Computed values

Within vdW-DF3-opt2, LaYO3 (P-6m2) is found to have a calculated VBM–CBM gap of 1.67 eV. NiRh (P4/mmm, No. 123) was studied in HSE03, where its calculated VBM–CBM gap equals 0.00 eV. 1T-hafnium ditelluride was studied in HSE06+D3(BJ), where its calculated VBM–CBM gap equals 0.00 eV. Within TASK, LiVCoAl (F-43m) (+2.4% biaxial strain in the (001) plane) is found to have a calculated VBM–CBM gap of 0.40 eV. Rb2SBr4I2 (C2/m) was studied in GW (G0W0@HSE06), where its calculated VBM–CBM gap equals 2.37 eV. Within SCAN+rVV10, HfZrAuZn (P4mm) is found to have a calculated VBM–CBM gap of 0.00 eV. Within DFT-HSE06, AlNbPtRu (I-4m2, No. 119) is found to have a calculated VBM–CBM gap of 0.00 eV. Experimentally, KTaO3 (perovskite, Pm-3m) has a band gap of 3.5 eV (approximate). potassium tantalate (Cmmm, No. 65) was studied in BEEF-vdW, where its calculated VBM–CBM gap equals 2.24 eV. Within DFT (LDA), CaGa2PdPt (I-4m2, No. 119) is found to have a calculated VBM–CBM gap of 0.00 eV. Within DFT-r2SCAN, indium niobate (C2/m, No. 12) is found to have a calculated VBM–CBM gap of 4.32 eV. O2RbY (R-3m, No. 166) was studied in DFT-r2SCAN, where its calculated VBM–CBM gap equals 1.32 eV. Within DFT-r2SCAN, Mg4S2SeTe (Amm2) is found to have a calculated VBM–CBM gap of 2.24 eV. Cd2KP2Rb (P-3m1, No. 164) was studied in optB88-vdW, where its calculated VBM–CBM gap equals 0.29 eV. Within DFT (LDA), Br6Na2PbSr (R3, No. 146) is found to have a calculated VBM–CBM gap of 3.66 eV. Within DFT (LDA), AlMo2W (P4/mmm, No. 123) (in the Ti2WAl lattice) is found to have a calculated VBM–CBM gap of 0.00 eV. As2O8SrZr (C2/m, No. 12) was studied in revPBE0, where its calculated VBM–CBM gap equals 6.23 eV. Measurements on unstrained ZrN (NaCl type, Fm-3m) find a band gap of 0 eV (a metal, no gap). Within DFT (LDA), rocksalt zirconium nitride (Fm-3m, No. 225) (-1.5% equibiaxial strain in (111)) is found to have a calculated VBM–CBM gap of 0.00 eV. Within DFT-HSE06, In2GaAlSb4 (Pmm2) is found to have a calculated VBM–CBM gap of 0.75 eV. Within DFT (LDA), CNTi2 (Pmma, No. 51) is found to have a calculated VBM–CBM gap of 0.00 eV. Within DD-RSH-CAM, BeCd3Te4 (Amm2, No. 38) is found to have a calculated VBM–CBM gap of 2.07 eV. Within DFT-HSE06, AlB2O6Sr (R-3, No. 148) (in the SrInB2O6 lattice) is found to have a calculated VBM–CBM gap of 0.00 eV. InAl2P2As (I-4m2) was studied in DFT-PBEsol, where its calculated VBM–CBM gap equals 1.42 eV. Experimentally, YTaO4 (P2/c) has an optical gap of 5.1 eV (at an unstated temperature, from absorption and luminescence, on a powder). yttrium tantalate (P2/c, No. 13) (in the LaTaO4 lattice) was studied in optB88-vdW, where its calculated VBM–CBM gap equals 4.04 eV. Within GW (G0W0@HSE06), Mg2Zn2S3Te (P3m1) is found to have a calculated VBM–CBM gap of 1.89 eV. Within DFT-HSE06, AlBN2 (P3m1, No. 156) (sheared by +2.25% between the [11-20] and [1-100] axes) is found to have a calculated VBM–CBM gap of 5.43 eV. AsLaRu2Si (I4mm, No. 107) was studied in WC, where its calculated VBM–CBM gap equals 0.00 eV. Measurements on unstrained MnNi3 (ordered fcc, Pm-3m) find a band gap of 0 eV (metallic, no gap). L12 MnNi3 (Pm-3m, No. 221) (uniaxial strain ∥ [001]: +2%, transverse dimensions constant) was studied in TM, where its calculated VBM–CBM gap equals 0.00 eV. CuHf2Bi3 (P-4m2) was studied in DFT-HSE06, where its calculated VBM–CBM gap equals 0.00 eV. Within OFR2, CuGeZn2 (P63/mmc, No. 194) (in the IrZn2Ge lattice) is found to have a calculated VBM–CBM gap of 0.00 eV. Within PBEsol+D3, BaLa2O6Sn (R3, No. 146) is found to have a calculated VBM–CBM gap of 2.94 eV. Cd2MgSe5Zn2 (R3m, No. 160) was studied in DFT-HSE06, where its calculated VBM–CBM gap equals 1.99 eV. potassium auride (Cmcm, No. 63) was studied in ωB97X, where its calculated VBM–CBM gap equals 3.26 eV.